Computed values

## Ga2Al3PSb4 (R3m), (11-20) surface, 4.2 Å film
r²SCAN results
calculated smallest direct gap: 1.806 eV

## zircon-type HfO4Si
MACE-MPA-0+D3(BJ) (machine-learned potential) results
volume: 11 Å³/atom
experiment: volume = 10.73 Å³/atom (diffraction)

## NiPdSi2 (Pmc21, no. 26)
GGA-PBE results
remark: doubtful: it includes the strain energy of another functional's geometry
formation energy: -0.5 eV/atom

## AsIn6P2Sb3 (P31m, no. 157)
GGA-PBE results
remark: doubtful: the k-mesh, or the interpolation on it, may be too coarse
elastic Debye temperature: 216.7 K

## beta-Ge3N4 (P63/m), (0001) surface, 4.7 Å film
GGA-PBEsol results
electron affinity: 5.8 eV

## HfTa2C3 (P-3m1), (10-10) surface, 5.5 Å film
PET-OMat-S (machine-learned potential) results
surface energy: 3.4 J/m2

## ordered Hf0.5Ti0.5O2(010) surface (P21/m, no. 11), film thickness 3.6 Å
GGA-PBE results
surface energy: 0.4 J/m2

## Hf2Se6Zr (C2/m, no. 12), 2D sheet, 2-layer-thick film
HSE06@PBE results
calculated smallest direct gap: 1.339 eV

## AlCuIn, (110)-oriented film, ≈9 Å thick, In → Tl substitution at the outermost In sites
GGA-PBEsol results
work function: 4.3 eV

## orthorhombic CaCl2 (Pnnm), (001) surface, 6.2 Å film
r²SCAN results
ionization potential: 6.8 eV

## delafossite AgInO2 (R-3m)
GGA-PBEsol results
lattice constant a: 3.286 Å
lattice constant c: 18.82 Å
density: 7.213 g/cm³
mean distance to the nearest neighbour: 2.090 Å
shortest distance between two atoms: 2.059 Å
experiment: a = 3.277, c = 18.887 Å (3-layer polytype, powder XRD)

## GeMnPd(10-10) surface (P-62m, no. 189), film thickness 4.1 Å
GGA-PBEsol results
surface energy: 1.5 J/m2

## ScAlN2 (Cm)
r²SCAN results
volume: 10 Å³/atom

## InSc2N3, (10-10) film, about 11 Å thick ({211} on the underlying cubic axes), with Sb for the outermost N
PBE+rVV10L results
work function: 3.9 eV

## PtSe2Te2Zr (Pm, no. 6), 2D sheet, 2-layer-thick film
PBE+D3(BJ) results
cleavage energy: 0.6 J/m2

## Mg (R-3m)
GGA-PBEsol results
density of states within about 0.2 eV of the Fermi level: 0.394 states/eV per atom

## GaInO3 (R32, no. 155)
r²SCAN results
lattice constant a: 5.279 Å
lattice constant c: 13.93 Å

## Al2As7B2In4Sb (Amm2, no. 38)
GGA-PBEsol results
formation energy: -0.1 eV/atom

## GaAl3B2N6 (Cm), neutral B vacancy (site 2 of 2), 36-atom cell
GGA-PBE results
calculated widest gap near the Fermi level: 3.510 eV
calculated gap between filled and empty levels: 0.000 eV

## C3Nb4Ta2 (Cm, no. 8), tin substituting for tantalum (Sn_Ta) (site 2 of 2), 1-in-6 replacement
LDA results
density of states within about 0.4 eV of the Fermi level: 0.415 states/eV per atom

## LaLuO6Y2 (Pm, no. 6), hafnium substituting for yttrium (Hf_Y) (7-fold site), 1-in-6 replacement
GGA-PBE results
remark: doubtful
net spin moment of the cell: 0.000 μB
largest spin moment on one atom: 0.000 μB

## w-BN(11-20) surface, film thickness 8.9 Å
GGA-PBEsol results
mean distance to the nearest neighbour: 1.506 Å
distance between the film's outermost nuclei: 7.549 Å
shortest distance between two atoms: 1.414 Å

## Co3Fe, (001)-oriented film, slab thickness ca. 8 Å, Miller indices {111} in the underlying cubic lattice, Al substitution at the outermost Fe positions
GGA-PBE results
magnetic moment: 1.0 μB/atom

## ordered TiGe0.5Si1.5(100) surface (C2, no. 5), film thickness 6.4 Å
GGA-PBE results
density of states within about 0.2 eV of the Fermi level: 0.656 states/eV per atom

## O4SiZr (C2, no. 5), gallium substituting for silicon (Ga_Si), 25% Ga doping
GGA-PBEsol results
net spin moment of the cell: 1 μB
largest spin moment on one atom: 0.372 μB

## rhombohedral NaNbO3(11-20) surface (R3c, no. 161), film thickness 11.0 Å
GGA-PBE results
ionization potential: 6.6 eV

## N3NbTi2 (I4/mmm, no. 139)
PET-OMAD-S (machine-learned potential) results
elastic constant C44: 103.2 GPa

## As2BiGa3 (I-4m2, no. 119)
GGA-PBE results
volume: 27 Å³/atom

## R-Nb2O5(100) surface, film thickness 6.5 Å
MACE-MPA-0+D3(BJ) (machine-learned potential) results
surface energy: 0.9 J/m2

## GeO3Pb (C2/m, no. 12)
GGA-PBEsol results
bulk modulus: 78 GPa
experiment: GeO3Pb (Pm-3m): bulk modulus = 196 GPa (powder, Birch-Murnaghan fit to diamond-anvil-cell P-V data)

## Ga5AlAs4Sb2 (P1), Pb substituting for Ga (site 3 of 5), 1 in 10
r²SCAN results
lattice constant a: 4.181 Å
lattice constant b: 7.241 Å
lattice constant c: 11.02 Å
mean distance from the doped site to its 4 nearest neighbours: 2.762 Å
change in volume per atom: 3.899 %

## Bi2GeTe4 (R3m, no. 160)
LDA results
bulk modulus: 42 GPa